Calculated properties

When TaMoC$_{2}$ (space group No. 12) is calculated with PET-MAD-S 1.6 (machine-learned potential), the VRH shear modulus G is 133.6 GPa, the aggregate Young's modulus Y (VRH) is 344.0 GPa, the polycrystalline Poisson's ratio ν (Hill average) is 0.288, the longitudinal acoustic velocity (polycrystalline average) is 6.221 km s⁻¹, the v$_{t}$ (polycrystal) is 3.395 km s⁻¹ and the Debye temperature derived from elastic moduli is 510.3 K. When HfO2 (space group Pca21) is calculated with MACE-MPA-0 (machine-learned potential), the VRH shear modulus G is 104.6 GPa and the aggregate Young's modulus Y (VRH) is 268.7 GPa. Experiment gives HfO2 (P21/c) a shear modulus of 109.2 GPa (powder, sonic resonance at room temperature). Experiment gives HfO2 (monoclinic, P21/c) a Young's modulus of 240 GPa (298 K). When V$_{2}$S$_{5}$ (space group No. 139) is calculated with r2SCAN, the electronic DOS in a window of about ±0.2 eV centered on the Fermi energy is 0.624 states/eV per atom. We ran PET-OMat-S (machine-learned potential) on PtNi$_{3}$SiGe$_{3}$ (space group No. 6) (remark: without LO-TO splitting) and found that its top zone-centre optical mode is 338 cm^-1.